Computed values

| Formula | Space group | Case | Functional | Remark | Result | measured |
|---|---|---|---|---|---|---|
| TiNb2N3 | P63mc | - | rSCAN | - | DOS within ~0.4 eV of E_F 0.567 states/eV per atom | - |
| alpha-TiAu | - | ε_[001] = +0.8%, uniaxial | rev-vdW-DF2 | without LO-TO splitting | maximum zone-center phonon frequency (no LO-TO splitting) 286 cm-1 | - |
| SrZnPtO4 | P2/m | - | DFT (PBEsol) | - | volume 13.7 Å³ per atom | - |
| PtSe | R3m | - | DFT (PBEsol) | - | wavenumber of the lowest-lying optical phonon at the Brillouin zone centre (negative if imaginary) 79.64 cm-1 | - |
| VMoC2 | R3m | using the TiMoC2 cell parameters | mBEEF | - | DOS within ~0.2 eV of E_F 0.528 states/eV per atom; average band velocity magnitude at E_F 3.501 10⁵ m/s | - |
| NbSi5C6 | P3m1 | - | vdW-DF3-opt1 | - | volume 11.1 Å³ per atom | - |
| Na7LiO4 | Imm2 | - | DFT (PBEsol) | - | volume 15.5 Å³ per atom | - |
| Al2B3N5 | R3m | -2.25% isotropic strain within the (0001) plane | PET-MAD-S 1.6 (machine-learned potential) | - | direction-averaged lattice contribution to the thermal conductivity at 300 K 145.5 W/(m K); basal-plane (⊥ c) lattice thermal conductivity at T = 300 K 182.4 W/(m K); c-axis lattice thermal conductivity at 300 K 71.56 W/(m K); mean κ_lat of the monoisotopic crystal at T = 300 K 154.9 W/(m K) | - |
| LaLi5F8 | I-4m2 | - | PET-MAD-S 1.6 (machine-learned potential) | without LO-TO splitting | maximum zone-center phonon frequency (no LO-TO splitting) 546 cm-1 | - |
| SC16 gallium arsenide | - | - | PET-MAD-S 1.6+D3(BJ) (machine-learned potential) | without LO-TO splitting | maximum zone-center phonon frequency (no LO-TO splitting) 257 cm-1 | GaAs (F-43m): highest zone-centre phonon = 268.2 cm⁻¹ (far-infrared ellipsometry) |
| CdAlGaSe2Te2 | C2 | - | DFT (r2SCAN) | - | volume 29.6 Å³ per atom | - |
| Y2NiZnSi2 | Pmm2 | - | r2SCAN+rVV10 | - | volume 18.8 Å³ per atom | - |
| K2S2O5 | P21/m | -2.25% biaxial strain in (001), no Poisson relaxation | DFT (r2SCAN) | - | ΔE vs. the undeformed cell 4.244 meV per atom; ⟨σ_∥⟩ (tension positive) -1.839 GPa | - |
| Mg3Se2Te | Imm2 | - | PET-MAD-S 1.6 (machine-learned potential) | - | wavenumber of the lowest-lying optical phonon at the Brillouin zone centre (negative if imaginary) 59.55 cm-1 | - |
| CaYPt2 | P4/mmm | ε_[001] = -1.5%, uniaxial | hybrid DFT (HSE06) | - | DOS within ~0.2 eV of E_F 0.397 states/eV per atom; average band velocity magnitude at E_F 6.919 10⁵ m/s; ΔE vs. the undeformed cell 1.002 meV per atom; stress along the uniaxial loading direction (positive for tension) -0.785 GPa | - |
| CV2 | P-3m1 | ε_[0001] = +2%, uniaxial | DFT (r2SCAN) | - | mean transverse normal strain -0.327 % | - |
| rock-salt magnesium selenide | Fm-3m | ε_[001] = +3.6%, uniaxial | DD-r2SCANH | - | calculated smallest valence-to-conduction band gap at the same k-point 4.045 eV | unstrained MgSe (zinc blende, F-43m): band gap = 4.05 eV (300 K) |
| In2AlAs2Sb | P3m1 | using the In2AlP2Sb cell parameters | MACE-MPA-0 (machine-learned potential) | without LO-TO splitting | maximum zone-center phonon frequency (no LO-TO splitting) 323 cm-1 | - |
| PbP | P-3m1 | - | rev-vdW-DF2 | - | DOS within ~0.2 eV of E_F 0.572 states/eV per atom; average band velocity magnitude at E_F 7.266 10⁵ m/s | - |
| Cs2Li2SSe | P4mm | - | DFT (PBEsol) | - | static relative permittivity 9.4 | - |
| SnZnS2 | C2 | - | DFT (PBEsol) | - | transverse wave speed c_T in a polycrystalline solid 2.133 km s⁻¹; Debye temperature from elastic constants 253.2 K | - |
| RbLi2OCl | P4/mmm | - | LDA (VWN) | - | electron effective mass m* 0.47 m0 | - |
| Mo2Ru3 | I4/mmm | - | r2SCAN-L | doubtful: it includes the strain energy of another functional's geometry | enthalpy of formation 0.23 eV per atom | - |
| BaCu2GeS3Se | P1 | - | vdW-DF-cx | doubtful: it includes the strain energy of another functional's geometry | enthalpy of formation -0.88 eV per atom | - |
| BaSnSb2O8 | P-3m1 | - | PBEsol+D3(BJ) | - | calculated smallest valence-to-conduction band gap at the same k-point 1.556 eV | - |
| Mo2S2SeTe | Cm | +1% isotropic strain within the (100) plane | HSEsol | - | calculated smallest valence-to-conduction band gap at the same k-point 1.680 eV | - |
| Rb2NaAgTiTe4 | C222 | - | DFT (PBEsol) | without LO-TO splitting | maximum zone-center phonon frequency (no LO-TO splitting) 280 cm-1 | - |
| BiSbSSe2 | C2/m | - | r2SCAN+D3(BJ) | doubtful: the gap is so narrow that the bands may be inverted | electron effective mass m* 0.16 m0 | - |
| HfSn2GeO8 | Cmmm | - | SCAN+rVV10 | - | hole effective mass (harmonic mean over directions) 1.655 m0 | - |
| Cu2Zn3O5 | R3m | - | MS-B86bl | - | DOS within ~0.2 eV of E_F 0.541 states/eV per atom | - |
| RhZn | Pm-3m | - | DFT (PBEsol) | - | bulk resistivity at room temperature 5.1 μΩ cm | - |
| HfZr3 | Pmm2 | - | sX-LDA | - | DOS within ~0.2 eV of E_F 0.763 states/eV per atom | - |